Calculated properties

GGA-PBEsol gives LaYMn2O6 (space group P-3m1, trigonal) a volume of 13.1 Å³ per atom.
PET-OMAD-S+D3(BJ) (machine-learned potential) gives MoSTe (space group R3m) (-1.5% biaxial strain in the (0001) plane) a volume of 18.8 Å³ per atom.
GGA-PBE predicts that Ba2H6CoO6 (space group P2_1/c, monoclinic) (+3.6% (010) biaxial strain) has a volume of 11.4 Å³ per atom. Experimentally, unstrained Ba2H6CoO6 (P21/c) has a volume of 10.73 Å³/atom (298 K, diffraction).
PBEsol+D3(BJ) predicts that BaSrO2 (space group R-3m, rhombohedral) has a volume of 18.2 Å³ per atom.
PBE+U gives Na3Mn6O13 (space group C2/m, monoclinic) a volume of 11.4 Å³ per atom.
CHGNet 0.3.0 (machine-learned potential) predicts that Re3B (space group Cmcm, orthorhombic) (-0.75% (001) biaxial strain) has a volume of 12.6 Å³ per atom. When unstrained Re3B (Cmcm) is measured, the volume is 12.21 Å³/atom (diffraction).
SevenNet-0 (machine-learned potential) predicts that Ca2TiSnO6 (space group I4/m) (at 8 GPa) has a volume of 11.7 Å³ per atom.
PET-OMat-S (machine-learned potential) predicts that Hf4CN2 (space group I-4m2, tetragonal) has a volume of 13.6 Å³ per atom.
GGA-PBEsol predicts that SnPb2C3 (space group Imm2) has a volume of 17.5 Å³ per atom.
GGA-PBEsol predicts that zinc selenide (+1.5% (001) biaxial strain) has a volume of 22.6 Å³ per atom. In experiments on unstrained ZnSe (F-43m), the volume is 22.76 Å³/atom (diffraction).
PET-OMAD-S+D3(BJ) (machine-learned potential) predicts that TlGaSeTe (space group P3m1, trigonal) has a volume of 27.9 Å³ per atom.
PET-OMAD-S (machine-learned potential) gives delta-WN (space group P-6m2) a volume of 10.1 Å³ per atom. In the lab, WN (P-6m2) shows a volume of 10.23 Å³/atom (diffraction).
PET-OMat-S (machine-learned potential) predicts that Pb6S5Se (space group C2/m) has a volume of 27.6 Å³ per atom.
PBE+U predicts that NaCr4Co3O12 (space group Im-3) has a volume of 10.0 Å³ per atom.
GGA-PBEsol gives Cr2CN (space group R-3m) (spins ferromagnetic) a volume of 8.3 Å³ per atom.
LDA gives 15R-silicon carbide (space group R3m, rhombohedral) a volume of 10.4 Å³ per atom. When SiC (P3m1) is measured, the volume is 10.34 Å³/atom (diffraction).
GGA-PBEsol predicts that Mg5CuO6 (space group Cm) has a volume of 11.0 Å³ per atom.
LDA gives gallium antimonide a volume of 27.6 Å³ per atom.
SevenNet-0+D3(BJ) (machine-learned potential) predicts that CsLiS2 (space group P3m1, trigonal) has a volume of 29.2 Å³ per atom.
GGA-PBE predicts that LiAgO (space group R3m, rhombohedral) has a volume of 12.3 Å³ per atom.
PW91 predicts that titanium monosilicide (space group Cmmm, orthorhombic) has a volume of 14.6 Å³ per atom.
GGA-PBE predicts that RbNaSe (space group Cmcm, orthorhombic) has a volume of 35.4 Å³ per atom.
GGA-PBEsol gives Cs2MgF4 (space group I4/mmm) (at 2 GPa) a volume of 17.3 Å³ per atom.
GGA-PBEsol predicts that PdPt2Co3O6 (space group C2/m, monoclinic) (-1.2% (001) biaxial strain) has a volume of 9.9 Å³ per atom.
GGA-PBE gives Sc2GaAlSe6 (space group R3, rhombohedral) a volume of 23.8 Å³ per atom.
PET-OMat-S (machine-learned potential) predicts that Cu2AuSn (space group Fm-3m, cubic) has a volume of 16.2 Å³ per atom.
PW91 gives nickel a volume of 10.9 Å³ per atom. In experiments on Ni (Fm-3m), the volume is 10.94 Å³/atom (diffraction).
GGA-PBEsol gives lithium orthotitanate (space group Cmcm, orthorhombic) a volume of 9.9 Å³ per atom.
Stillinger-Weber (force field) predicts that zinc-blende mercury selenide has a volume of 28.1 Å³ per atom. Experimentally, HgSe (F-43m) has a volume of 28.15 Å³/atom (diffraction).
GGA-PBE gives Cs2Ge2Cl3I3 (space group P-4m2, tetragonal) a volume of 37.7 Å³ per atom.
BLYP predicts that SrBi2 (space group Cmcm, orthorhombic) has a volume of 37.5 Å³ per atom.
r2SCAN+rVV10 predicts that Hf2SSe3 (space group P3m1, trigonal) (-1% (0001) biaxial strain) has a volume of 24.1 Å³ per atom.